{"formula": "hexagonal MnCo", "sg": "P6̄m2", "case": "(112̄0)-oriented surface, 8.5 Å thick layer", "xc": "LDA", "remark": "doubtful", "workfunction [eV]": 4.07}
{"formula": "Bi2Sb2Se3Te3", "sg": "Cm", "case": "neutral Se vacancy (site 2 of 3), 30-atom cell", "xc": "rVV10", "computed width of the largest electronic gap close to EF [eV]": 0.233, "computed energy gap between occupied and unoccupied states [eV]": 0.233}
{"formula": "cubic CsRbScTlCl₆", "sg": "F4̄3m", "xc": "B3LYP", "computed Eg [eV]": 4.82}
{"formula": "LiNiP", "case": "thin (100)-oriented layer, about 8 Å thick, orientation given in the ordered crystal's axes, with cadmium in place of the outermost lithium", "xc": "PBE", "average nearest-neighbor distance [Å]": 2.352, "thickness excluding van der Waals radii [Å]": 6.238, "first-neighbor distance from a substitutional site to the film's host atoms [Å]": 2.654}
{"formula": "monoclinic PtNiGeSi", "sg": "P2₁/m", "case": "(010)-oriented surface, 5.4 Å thick layer", "xc": "PBE", "specific surface energy [J/m²]": 1.36}
{"formula": "tetragonal ordered W₀.₅Mo₀.₅O₃", "sg": "P4cc", "case": "Nb(W) defect, 1 out of 4", "xc": "RPBE", "remark": "doubtful: the moment doesn't fit the electron count, so bands are partly filled on this k-mesh", "total spin magnetic moment of the cell [μ_B]": 0.512, "max. atomic spin moment ms [μ_B]": 0.070}
{"formula": "orthorhombic ordered Mg₀.₅Zn₀.₅O", "sg": "Pmc2₁", "case": "(010)-oriented surface, 16.8 Å thick layer", "xc": "HSE06@PBE", "valence band maximum below the vacuum level [eV]": 6.67}
{"formula": "hexagonal CuAl₂SiN₄", "sg": "P6̄m2", "case": "Ag(Cu) defect, 1 out of 4", "xc": "PBE", "density of electronic states g(E) within roughly 0.4 eV on either side of the Fermi level [states/eV per atom]": 0.156}
{"formula": "PdS2", "sg": "Pbca", "xc": "PBE", "remark": "doubtful: it includes the strain energy of another functional's geometry", "formation energy from the elements [eV/atom]": -0.26, "expt.": "formation enthalpy = -81.2 kJ/mol (298 K)"}
{"formula": "monoclinic ordered GaP₀.₈As₀.₂", "sg": "Cm", "xc": "PBE", "cell volume per atom [Å3/atom]": 21.4}
{"formula": "orthorhombic ZrMoSi", "sg": "Fmmm", "case": "(110)-oriented surface, 4.4 Å thick layer", "xc": "PBE", "workfunction [eV]": 3.75}
{"formula": "cubic ordered Mg₀.₅Zn₀.₅Ga₂O₄", "sg": "F4̄3m", "xc": "HSE06@PBE", "computed Eg [eV]": 4.61, "expt.": "Mg0.5Zn0.5Ga2O4 (alloy, Fd-3m): band gap = 4.75 eV (optical absorption)"}
{"formula": "PdNiSi₂", "case": "thin (010)-oriented layer, about 11 Å thick, orientation given in the ordered crystal's axes, with germanium in place of the outermost silicon", "xc": "r²SCAN", "workfunction [eV]": 4.70}
{"formula": "BiSbTeSe₂", "case": "atomically thin sheet", "xc": "PBE", "mixing energy relative to isostructural BiSbTe₃ and BiSbSe₃ sheets [meV/atom]": 14.84}
{"formula": "monoclinic ordered Ge₀.₅Si₂.₅N₄", "sg": "Pm", "case": "Se(N) defect (site 7 of 8), 1 out of 16", "xc": "vdW-DF", "computed width of the largest electronic gap close to EF [eV]": 2.243, "computed energy gap between occupied and unoccupied states [eV]": 0.000}
{"formula": "BaAu2", "sg": "P6/mmm", "case": "neutral Au vacancy, 36-atom cell, Ba-rich", "xc": "PET-MAD-S 1.6 (machine-learned potential)", "energy of formation [eV]": -0.30}
{"formula": "antifluorite Rb2S", "sg": "Fm-3m", "case": "(111) surface, 4.5 Å film", "xc": "HSE06@PBE", "electron affinity [eV]": 1.11}
{"formula": "orthorhombic In₂AlAsSb₂", "sg": "Imm2", "case": "Se(Sb) defect (next to 4 In), 10% Se doping, -4.5% biaxial strain in the (001) plane ({001} in the parent tetragonal cell)", "xc": "PBE", "lattice parameter a [Å]": 4.270, "unit-cell edge length b [Å]": 4.308, "cell parameter along the c axis [Å]": 19.93, "avg. dopant–NN distance (4 neighbors) [Å]": 2.762, "change in cell volume per atom [%]": 0.529}
{"formula": "tetrataenite (NiFe)", "case": "v(Ni)⁰ defect, 32-atom supercell, Ni-rich conditions", "xc": "PBEsol", "energy of formation [eV]": 2.38}
{"formula": "orthorhombic ordered Hf₀.₅Zr₀.₅NbW", "sg": "Pmma", "xc": "LDA", "cell volume per atom [Å3/atom]": 18.2}
{"formula": "1T-HfS₂", "sg": "P3̄m1", "case": "Cl(S) defect, 25% Cl substitution", "xc": "PBE+D3(BJ)", "computed width of the largest electronic gap close to EF [eV]": 0.361, "computed energy gap between occupied and unoccupied states [eV]": 0.000, "expt.": "undoped HfS2 (1T octahedral layered, P-3m1): band gap = 1.96 eV"}
{"formula": "monoclinic LaYTa₂O₈", "sg": "P2", "case": "W(Ta) defect (site 1 of 2), 1 out of 4", "xc": "PBE0@PBE", "computed width of the largest electronic gap close to EF [eV]": 3.394, "computed energy gap between occupied and unoccupied states [eV]": 2.268, "total spin magnetic moment of the cell [μ_B]": 1, "max. atomic spin moment ms [μ_B]": 0.651}
{"formula": "monoclinic ordered Mg₀.₁₂₅Zn₀.₈₇₅O", "sg": "Pm", "case": "v(O)⁰ defect (site 2 of 8), 32-atom simulation cell, with respect to the elemental phases", "xc": "r²SCAN", "remark": "doubtful: it includes the strain energy of another functional's geometry", "energy of formation [eV]": 4.90}
{"formula": "TaNbC2", "sg": "R-3m", "xc": "r²SCAN", "remark": "doubtful: it includes the strain energy of another functional's geometry", "formation energy from the elements [eV/atom]": -0.72}